When trigonal H₃Mo₂Ru₆ (space group P-3m1, trigonal) is calculated with DFT (PBE), the bulk modulus K is 292 GPa.
When tetragonal Cl₁₂Fe₃Rb₄ (space group I4/mmm, tetragonal) is calculated with r2SCAN+U+rVV10, the E_f is -1.64 eV/atom.
Experimentally, BiBrO2Pb (I4/mmm) has a band gap of 2.47 eV. Experimentally, BiBrO2Pb (alloy, I4/mmm) has a band gap of 2.47 eV (optical absorption edge). When orthorhombic BiBrO₂Pb (space group Cmcm, orthorhombic) is calculated with hybrid DFT (HSE06), the computed direct gap E_g^dir is 3.02 eV and the computed E_g^SOC is 2.55 eV.
We ran rev-vdW-DF2 on triclinic H₃NS₆ (space group P1, triclinic) and found that its net spin moment is 0.00 μB per atom.
We ran DFT (r2SCAN) on cubic Co₂H₆LiTi (space group Fm-3m, cubic) and found that its volume is 6.5 A^3/atom.
When monoclinic F₅Fe₂LiO (space group Cm, monoclinic) is calculated with PBE+U, the net spin moment is 0.00 μB per atom.
We ran r2SCAN+rVV10 on MnFeTe2 (space group Pccm) and found that its crystallographic density D_x is 5.60 g/cm³, its energy relative to competing phases is 40 meV per atom and its cohesive energy (E_coh) is 3.64 eV/atom.
We ran hybrid DFT (HSE06) on orthorhombic HSSi (space group Fdd2, orthorhombic) and found that its computed band gap is 4.43 eV.